Simulation summary

With MACE-MPA-0 (machine-learned potential), we obtain for InGa2AlO6 [Cm] (+0.5% biaxial strain in the (001) plane) an elastic strain energy of 0.513 meV atom⁻¹ and an average in-plane stress (tensile positive) of 1.423 GPa. With r2SCAN, we obtain for ScInN2 [Pna21] a me* of 0.48 m0. Calculations on Co₇PtSi₄ [Pmm2] with PBEsol yield a crystal density of 9.096 g/cm³, an average distance from each atom to its closest neighbor of 2.301 Å, a unit-cell parameter a of 3.653 Å, a b of 4.826 Å, a c-axis lattice parameter of 7.454 Å and an average distance from the Co site to its first coordination shell of 2.510 Å. With LDA, we obtain for AlB2-type YB₂ an electronic DOS in a window of about ±0.2 eV centered on the Fermi energy of 0.334 states/eV per atom and an average Fermi velocity of 5.896 10⁵ m/s. Calculations on Cd₄Te₃Se [P4̄3m] with revTPSS yield a harmonic mean of the directional hole effective masses of 0.172 m0. Calculations on Pb2SnGe [P-4m2] (-1% uniaxial strain along [110]) with r2SCAN yield an average lateral strain of 0.374 %. Calculations on CdHg2Zn5Se8 [Pm] with PET-OMat-S (machine-learned potential) yield a lowest optical phonon frequency at Γ (imaginary shown as negative) of 18.17 cm^-1. Calculations on Na₃Cl₂Br [P6̄m2] with PBE (remark: without LO-TO splitting) yield a highest optical phonon frequency at Γ of 233 cm^-1. Calculations on GaTlCu₂S₄ [I4̄] with SevenNet-l3i5 (machine-learned potential) yield a cell volume per atom of 21 Å³ per atom. Calculations on AlGaSb₂ [Pmn2₁] with SevenNet-l3i5 (machine-learned potential) yield a lowest optical phonon frequency at Γ (imaginary shown as negative) of 46.96 cm^-1. With r2SCAN, we obtain for ZrMnSn2 [Pmm2] (spins ferromagnetic) a computed electronic band gap of 0.0 eV. Calculations on 1T-PtS2 [P-3m1] (on the lattice of PtSe2) with PBE+D3(BJ) yield an average distance from each atom to its closest neighbor of 2.448 Å and a mean distance between the sulfur site and the 3 closest atoms of 2.448 Å. Calculations on IrCo₃Si₄ [R3] with PBEsol yield a bulk modulus B of 247 GPa. With MACE-MPA-0 (machine-learned potential), we obtain for AgGaTe2 [I4/mcm] a cell volume per atom of 27 Å³ per atom. As measured, AgGaTe2 (I-42d) has a volume of 29.51 Å³/atom (diffraction). Calculations on VMo₂TiTe₈ [Pm] (under biaxial strain of -2.4% in the (001) plane) with PBE+D3(BJ) yield a cell volume per atom of 23 Å³ per atom. With PBEsol, we obtain for In₂Sc₂YN₅ [R3̄m] a lowest optical phonon frequency at Γ (imaginary shown as negative) of 80.63 cm^-1, a mean electronic dielectric constant ε∞ of 9.226 and a direction-averaged n(0) of 3.037.